Within MACE-MPA-0 (machine-learned potential), MoTi3V2N6 (space group Pmm2) (remark: without LO-TO splitting) is found to have a top zone-centre optical mode of 507 1/cm. Within PBE, ordered Ta₀.₅Nb₀.₅Ru (space group #139) (remark: without LO-TO splitting) is found to have a top zone-centre optical mode of 191 1/cm. Within PW91, a two-dimensional crystal of H2 Mn1 O2 (biaxial in-plane strain ε = +1%) (remark: without LO-TO splitting) is found to have a top zone-centre optical mode of 3650 1/cm. Ag1 Al1 S1 Se1 (space group #160) was studied in LDA (remark: without LO-TO splitting), where its top zone-centre optical mode equals 521 1/cm. Within SevenNet-0 (machine-learned potential), Co6 Mo1 Ta1 (space group #123) (remark: without LO-TO splitting) is found to have a top zone-centre optical mode of 220 1/cm. Within vdW-DF, Al2 N1 P1 (space group #156) (remark: without LO-TO splitting) is found to have a top zone-centre optical mode of 616 1/cm. Cs2Sn2Cl3Br3 (space group P-4m2) was studied in PET-OMAD-S (machine-learned potential) (remark: without LO-TO splitting), where its top zone-centre optical mode equals 200 1/cm. Within PBE, NaCl-type sodium bromide ((001)-plane biaxial strain: +2.4%) (remark: without LO-TO splitting) is found to have a top zone-centre optical mode of 142 1/cm. In experiments on NaBr (Fm-3m), the highest zone-centre phonon is 135 cm⁻¹ (film, far-infrared transmission). Within SevenNet-l3i5 (machine-learned potential), Hg1 Sr1 (space group #221) (remark: without LO-TO splitting) is found to have a top zone-centre optical mode of 68 1/cm. ordered In₀.₂₅Ga₀.₂₅Al₀.₅P (space group #115) was studied in PBE (remark: without LO-TO splitting), where its top zone-centre optical mode equals 443 1/cm. magnesium hafnate (space group #99) was studied in MACE-MPA-0+D3(BJ) (machine-learned potential) (remark: without LO-TO splitting), where its top zone-centre optical mode equals 650 1/cm. Within PET-OMat-S (machine-learned potential), Ga4Al2P3As3 (space group Cm) (remark: without LO-TO splitting) is found to have a top zone-centre optical mode of 412 1/cm.